DFT results

| Compound | Symmetry | System | Theory | Remark | Result | expt. |
|---|---|---|---|---|---|---|
| GaAl2P2As | Imm2, No. 44 | - | r²SCAN | doubtful | CBM effective mass 0.34 m₀ | - |
| InAl2As2Sb | Imm2 | neutral H interstitial, 30-atom cell | HSE06 | - | theoretical maximum bandgap in the neighbourhood of the Fermi energy 0.990 eV; max. atomic spin moment ms 0.040 μB | - |
| Cr3Si | Fm-3m, No. 225 | (1 1 0) surface, 8.0 Å thick film | r²SCAN | doubtful | magnetic moment per atom 0.63 μ_B/atom | - |
| TiWAlC | P-3m1, No. 164 | - | LDA | - | cell parameter a 2.987 Å; cell length c 13.42 Å | - |
| NbSnPtS6 | - | free-standing 2D crystal | PBEsol | - | DOS within ~0.4 eV of EF 0.335 states/eV per atom | - |
| Cd2SSe | P3m1, No. 156 | (11-20) surface, 8.6 Å thick film | PBE+D3(BJ) | - | theoretical smallest direct gap 1.870 eV | - |
| BiSeI | Pnma | Te substituting for I, 1 in 8 | r2SCAN+D3(BJ) | - | ΔE_sub 1.80 eV | - |
| Re2WO9 | P-3m1, No. 164 | - | MACE-MPA-0 (machine-learned potential) | - | vt (polycrystal) 4.046 km/s; Debye temperature ΘD from the average sound velocity 558.3 K | - |
| BiTeI | P3m1, No. 156 | neutral I on the Te site (I_Te), 27-atom simulation cell, with respect to the elemental phases | r2SCAN+D3(BJ) | - | formation energy 0.53 eV | - |
| Al2Cu | C2/m | (001) surface, 18.0 Å film | PBE | - | vacuum work function 4.13 eV | - |
| CdHgSe2 | P3m1 | neutral Cd-on-Hg antisite, 36-atom cell | PBE | - | mean outward relaxation of the nearest neighbours around the defect -0.020 Å; largest displacement of a host atom 0.022 Å | - |
| NaBeAs | P63/mmc, No. 194 | (11-20) surface, 7.6 Å thick film | PBEsol | - | electron affinity (EA) 3.06 eV | - |
| beta-Ge3N4 | P63/m | (0001) surface, 4.7 Å film | HSE06@PBE | - | theoretical band gap Eg 1.35 eV | - |
| IrNi3 | R-3m, No. 166 | (11-20) surface, 5.2 Å thick film | PET-OMat-S (machine-learned potential) | - | specific surface energy 2.43 J/m^2 | - |
| MoReS2Te2 | Imm2, No. 44 | In atom occupying a Re lattice site (In_Re), 1 of 4 replaced | PBEsol | - | DOS within ~0.4 eV of EF 0.388 states/eV per atom | - |
| MnReGe2 | P21, No. 4 | - | r²SCAN | doubtful: it includes the strain energy of another functional's geometry | formation enthalpy 0.02 eV/atom | - |
| RuNiGeSi | Pmn21, No. 31 | (0 1 0) surface, 16.5 Å thick film | SevenNet-l3i5 (machine-learned potential) | - | specific surface energy 1.67 J/m^2 | - |
| 1T-CrTe2 | P-3m1 | - | PBE | - | magnetic moment per atom 0.82 μ_B/atom | saturation moment per atom = 0.5667 μB |
| NbTi3C4 | Pmmm | - | RPBE | - | DOS within ~0.4 eV of EF 0.242 states/eV per atom | - |
| VSi2 | Fddd, No. 70 | (0 0 1) surface, 12.5 Å thick film | PET-OMAD-S (machine-learned potential) | - | specific surface energy 2.17 J/m^2 | - |
| Ti2VMoN2 | Imm2, No. 44 | (1 0 0) surface, 8.0 Å thick film | PET-OMAD-S (machine-learned potential) | - | specific surface energy 2.03 J/m^2 | - |
| FeNi6 | C2/m, No. 12 | - | PET-OMat-S (machine-learned potential) | - | polycrystalline shear modulus in the Voigt-Reuss-Hill approximation 92.63 GPa; Hill-averaged Young's modulus 235.1 GPa; VRH Poisson's ratio 0.269; longitudinal acoustic velocity (polycrystalline average) 5.744 km/s; vt (polycrystal) 3.228 km/s; Debye temperature ΘD from the average sound velocity 482.5 K | - |
| PtSeS | - | sheet | PBE | - | electron affinity (EA) 4.42 eV | - |
| GeAs | I4mm | neutral As vacancy, 32-atom cell | PBE | - | DOS within ~0.4 eV of EF 0.330 states/eV per atom | - |